Simulation summary

## rutile tin dioxide, at 1.5 GPa
PBEsol results
orientationally averaged effective hole mass (harmonic average): 1.408 mₑ
modulus of rigidity (Hill average): 86.98 GPa
modulus of elasticity (Hill average): 227.6 GPa
c11: 233.5 GPa
c12: 172.2 GPa
experimental value: SnO2 (P42/mnm) at ambient pressure: shear modulus = 98 GPa (polycrystal, 293 K), Young's modulus = 262 GPa (single crystal, Voigt-Reuss-Hill average of ultrasonic elastic constants), C11 = 261.7 GPa (single crystal), C12 = 177 GPa (single crystal, ultrasonic pulse superposition)

## TiW2CN2 (space group P-6m2, no. 187)
PBE results
ΔHf: -0.8 eV per atom

## V2MoB6 (space group R-3m)
r2SCAN results
remark: doubtful: it includes the strain energy of another functional's geometry
ΔHf: -0.6 eV per atom

## HfPtSi (space group F-43m), +2.4% biaxial strain in the (001) plane
vdW-DF-C09 results
average volume per atom: 19 Å^3/atom
experimental value: unstrained HfPtSi (Pnma): volume = 15.91 Å³/atom (diffraction)

## PtAl (space group Pnma, no. 62)
PBEsol results
average DOS within approximately ±0.2 eV of the Fermi level: 0.299 states/eV per atom
modulus of rigidity (Hill average): 60.83 GPa
modulus of elasticity (Hill average): 162.2 GPa
Poisson's ratio from the Hill-averaged bulk and shear moduli: 0.333
longitudinal acoustic velocity (polycrystalline average): 4.465 km/s
polycrystalline transverse sound velocity: 2.234 km/s

## AlNbC (space group R3m, no. 160)
PET-MAD-S 1.6 (machine-learned potential) results
c44: 101.1 GPa
Poisson's ratio from the Hill-averaged bulk and shear moduli: 0.269
longitudinal acoustic velocity (polycrystalline average): 6.952 km/s
polycrystalline transverse sound velocity: 3.907 km/s
ΘD (elastic): 555.1 K

## Cu (copper), -1.6% biaxial strain in the (001) plane
PBEsol results
average volume per atom: 11 Å^3/atom
experimental value: unstrained Cu (Fm-3m): volume = 11.50 Å³/atom (diffraction)

## MgZnSe2 (space group R-3m)
r2SCAN results
remark: doubtful
orientationally averaged effective hole mass (harmonic average): 0.567 mₑ

## InGaN2 (space group P-4m2), +2.4% uniaxial strain along [001]
PBEsol results
ΘD (elastic): 465.9 K

## ZnSe (zinc selenide)
B3LYP results
theoretical band gap Eg: 2.6 eV
experimental value: band gap = 2.7 eV (zincblende, 298 K)

## hexagonal lanthanum oxysulfide
PBE results
theoretical band gap Eg: 3.0 eV

## gamma-titanium aluminide (space group P4/mmm, no. 123)
LDA results
lowest zone-center optical phonon frequency (negative if imaginary): 275.0 cm-1

## HgTe (space group F-43m), at 4 GPa
PBEsol results
K0: 62 GPa
experimental value: HgTe (zincblende, F-43m) at ambient pressure: bulk modulus = 43 GPa

## cubic zirconium nitride, at 2.5 GPa
optB88-vdW results
average volume per atom: 12 Å^3/atom
experimental value: ZrN (Fm-3m) at ambient pressure: volume = 11.99 Å³/atom (diffraction)

## InF3 (space group R-3c)
PET-OMAD-S (machine-learned potential) results
average volume per atom: 15 Å^3/atom
experimental value: volume = 15.19 Å³/atom (diffraction)

## B11 TiAg (space group P4/nmm)
PBE results
average volume per atom: 17 Å^3/atom
experimental value: TiAg (P4/mmm): volume = 17.17 Å³/atom (diffraction)

## chalcopyrite NaPN2 (space group I-42d)
PBEsol results
K0: 134 GPa

## PbTiO3 (lead titanate) (space group P4mm, no. 99), at 12 GPa
PBE results
orientationally averaged effective hole mass (harmonic average): 0.431 mₑ

## fluorite-type AuGa2, +1.2% uniaxial strain along [001]
WC results
average DOS within approximately ±0.2 eV of the Fermi level: 0.308 states/eV per atom
mean Fermi speed: 11.30 10⁵ m/s
elastic strain energy: 0.292 meV/atom
uniaxial stress σ (positive in tension): 0.419 GPa

## In2NP (space group R3m, no. 160)
PBEsol results
average DOS within approximately ±0.2 eV of the Fermi level: 0.128 states/eV per atom
modulus of rigidity (Hill average): 31.16 GPa
modulus of elasticity (Hill average): 83.45 GPa
c11: 130.3 GPa
c12: 62.77 GPa
c13: 55.78 GPa

## TaMo5Pt2 (space group P-4m2, no. 115)
r2SCAN results
average volume per atom: 16 Å^3/atom

## B1 titanium carbide, +2.25% shear strain between [110] and [001]
MEAM (force field) results
elastic strain energy: 2.200 meV/atom
shear stress: 2.894 GPa

## TiRh2In (space group Fm-3m, no. 225)
PBEsol results
remark: without LO-TO splitting
maximum zone-center phonon frequency (no LO-TO splitting): 205 cm-1

## VTaSi2 (space group P-6m2, no. 187)
PBEsol results
remark: doubtful: the cell is unstable against strain in DFT
c11: 141.1 GPa
c12: 161.6 GPa
c13: 6.29 GPa
c33: 397.9 GPa
c44: 15.25 GPa